Calculated properties

Ba2SrCaS4 (Imma) by HSE06 → energy relative to the P2/m ordering 0.092 meV atom⁻¹
Ni$_2$PtCoSi$_4$ (Pm), +2% uniaxial strain parallel to [100] by r2SCAN → V/N 12.7 Å3/atom
ScCuAl4Ge2 (R-3m), +2.4% shear strain between [0001] and [11-20] by vdW-DF2 → electronic DOS in a window of about ±0.2 eV centered on the Fermi energy 0.210 states/eV per atom
CuTlSe (P4/nmm) by LDA → formation energy from the elements -0.18 eV/atom [expt.: formation enthalpy -81.37 kJ/mol (298 K, EMF of cells with a Cu+ solid electrolyte)]
BiSF (P4/nmm) by PET-OMAD-S+D3(BJ) (machine-learned potential) → V/N 17.1 Å3/atom
Na$_2$KCl$_3$ (P$\bar{3}$m1) by r2SCAN → formation energy from the elements -2.13 eV/atom
FeAlO4 (P21/c), on the lattice of RuAlO4 by PBEsol+DMFT → calculated E$_g$ 0.56 eV
CuLaF$_4$ (P4/mmm) by r2SCAN → effective mass of electrons 0.58 m_e